DFT results

According to r2SCAN, Cr3Pt in Pm-3n has a shear modulus of 94 GPa and a Young's modulus of 224 GPa.
According to r2SCAN, sodium hexafluoronickelate(III) in P2_1/c has a shear modulus of 24 GPa and a Young's modulus of 63 GPa.
According to r2SCAN, TiNi in Pnma has a shear modulus of 58.2 GPa and a Young's modulus of 155 GPa. Experimentally, TiNi (austenite, Pm-3m) has a Young's modulus of 83 GPa (approximate value). Experimentally, TiNi (phase not stated) has a shear modulus of 27 GPa (parent (austenite) phase).
At the PBEsol level, Ti5VCrBi in R3m shows a shear modulus of 46 GPa and a Young's modulus of 123 GPa.
At the r2SCAN level, Cu2NiS2 in P-421m shows a shear modulus of 40 GPa and a Young's modulus of 106 GPa.
According to r2SCAN, V3O4 in P2/c has a shear modulus of 84 GPa and a Young's modulus of 209 GPa.
According to PBEsol, Nd3Tb3CrBiTe in P-6 has a shear modulus of 30 GPa and a Young's modulus of 76 GPa.
At the r2SCAN level, Zr3TaRe6Zn2 in P3m1 shows a shear modulus of 95 GPa and a Young's modulus of 252 GPa.
According to r2SCAN, Fe2CoIr3 in Cmmm has a shear modulus of 118 GPa and a Young's modulus of 305 GPa.
According to r2SCAN, CrGeO3(OH) in Cc has a shear modulus of 127 GPa and a Young's modulus of 315 GPa.
At the r2SCAN level, CoGeS3 in Cc shows a shear modulus of 24 GPa and a Young's modulus of 58 GPa.
According to r2SCAN, ferric niobate in C2/m has a shear modulus of 61 GPa and a Young's modulus of 163 GPa.
According to r²SCAN+rVV10, Ba2Sb in I4/mmm has a shear modulus of 12 GPa and a Young's modulus of 31 GPa.
At the r2SCAN level, Co2GeS4 in Pmn21 shows a shear modulus of 26 GPa and a Young's modulus of 65 GPa.
At the r²SCAN+U+rVV10 level, AgCrF7 in P21/c shows a shear modulus of 8 GPa and a Young's modulus of 22 GPa.
According to r2SCAN, PtTh3H4O4 in P4/mmm has a shear modulus of 72 GPa and a Young's modulus of 188 GPa.
At the r2SCAN level, titanium(III) nitride shows a shear modulus of 202 GPa and a Young's modulus of 495 GPa. As measured, TiN (Fm-3m) has a shear modulus of 173 GPa (Brillouin scattering) and a Young's modulus of 345 GPa.
According to r2SCAN, Ag2BeSiO4 in I-4 has a shear modulus of 45 GPa and a Young's modulus of 123 GPa.
At the r2SCAN level, antiperovskite MgCo3C in Pm-3m shows a shear modulus of 107 GPa and a Young's modulus of 268 GPa.
At the r2SCAN level, LiSc2O3 in C2/m shows a shear modulus of 99 GPa and a Young's modulus of 244 GPa.
At the r²SCAN+U level, MnFeF5 in C2/c shows a shear modulus of 32 GPa and a Young's modulus of 79 GPa.
At the r2SCAN level, Mo3Mn in Pm-3n shows a shear modulus of 113 GPa and a Young's modulus of 289 GPa.
According to r2SCAN, CrMn4B3 in I4/mcm has a shear modulus of 155 GPa and a Young's modulus of 370 GPa.
At the r2SCAN level, BaLa4Si3O13 in P6_3 shows a shear modulus of 54 GPa and a Young's modulus of 140 GPa.
At the r2SCAN level, Fe5B2P in I4/mcm shows a shear modulus of 123 GPa and a Young's modulus of 308 GPa.
According to r2SCAN, Zn2AuInO4 in P6_3/mmc has a shear modulus of 39 GPa and a Young's modulus of 107 GPa.
At the r2SCAN level, Be2SiO4 in Pc shows a shear modulus of 98 GPa and a Young's modulus of 239 GPa. As measured, Be2SiO4 (R-3) has a shear modulus of 98.9 GPa (isotropic average of measured elastic constants).
At the r2SCAN level, SrSiAs2 in I-42d shows a shear modulus of 21 GPa and a Young's modulus of 55 GPa.
According to r2SCAN, Rh2Nb4O15 in C2/c has a shear modulus of 52 GPa and a Young's modulus of 138 GPa.
According to r²SCAN+U, ZnFe2Mo2O10 in P3m1 has a shear modulus of 30 GPa and a Young's modulus of 82 GPa.
At the r2SCAN level, K2Ba3Fe8Co2As10 in C2/m shows a shear modulus of 32 GPa and a Young's modulus of 79 GPa.
At the r2SCAN level, HfAsTe in Immm shows a shear modulus of 50 GPa and a Young's modulus of 122 GPa.